Computed values

When thallium cobalt chloride (TlCoCl3) (Pnma, no. 62) (transition: Néel) is calculated with r2SCAN+U+rVV10 fit to orders, Monte Carlo, the T_N (fit to magnetic configurations) is 207 K. Experiment gives TlCoCl3 (Pbca) a Néel temperature of 29.5 K (from magnetisation measurements).

We ran r2SCAN+rVV10 fit to orders, Monte Carlo on Ni2SeBr2 (P-3m1) (transition: Néel) and found that its T_N (fit to magnetic configurations) is 416 K.

When potassium nickel oxide (KNiO2) (P2_12_12_1, no. 19) (transition: Néel) is calculated with r2SCAN+U fit to orders, Monte Carlo, the T_N (fit to magnetic configurations) is 483 K.

When MnCl2 (P42/mnm) (transition: Néel) is calculated with r2SCAN+U fit to orders, Monte Carlo, the T_N (fit to magnetic configurations) is 93 K. Experiment gives MnCl2 (R-3m) a Néel temperature of 2 K (complex magnetic order).

When Co2O5P (P4_122, no. 91) (transition: Néel) is calculated with r2SCAN+U fit to orders, Monte Carlo, the T_N (fit to magnetic configurations) is 335 K.

When MnLiSbO4 (P4/nmm, no. 129) (transition: Néel) is calculated with r2SCAN+U fit to orders, Monte Carlo, the T_N (fit to magnetic configurations) is 89 K.

We ran r2SCAN+U fit to orders, Monte Carlo on Ni6MnO7 (R-3m) (transition: Néel) and found that its T_N (fit to magnetic configurations) is 322 K.

We ran r2SCAN+U fit to orders, Monte Carlo on potassium nickel cobalt fluoride (KNiCoF6) (Cccm, no. 66) (transition: Néel) and found that its T_N (fit to magnetic configurations) is 360 K.

When marokite (Mn2CaO4) is calculated with r2SCAN+U fit to orders, Monte Carlo, the T_N (fit to magnetic configurations) is 148 K. Measurements on Mn2CaO4 (Pbcm) find a Néel temperature of 225 K (orthorhombic).

We ran r2SCAN+rVV10 fit to orders, Monte Carlo on CoFeO5P (C2/c, no. 15) (transition: Néel) and found that its T_N (fit to magnetic configurations) is 384 K.

We ran r2SCAN+U fit to orders, Monte Carlo on rubidium manganese chloride (Rb2MnCl4) (I4/mmm, no. 139) and found that its T_N (fit to magnetic configurations) is 43 K. Experimentally, it has a Néel temperature of 55 K.

When MnSiF6 (R-3, no. 148) (transition: Néel) is calculated with r2SCAN+U fit to orders, Monte Carlo, the T_N (fit to magnetic configurations) is 1 K.

When manganese technetium oxide (MnTcO3) (R32, no. 155) (transition: Néel) is calculated with r2SCAN+U fit to orders, Monte Carlo, the T_N (fit to magnetic configurations) is 436 K.

We ran r2SCAN+U fit to orders, Monte Carlo on cesium iron fluoride (CsFe2F7) (Pmc2_1, no. 26) (transition: Néel) and found that its T_N (fit to magnetic configurations) is 270 K.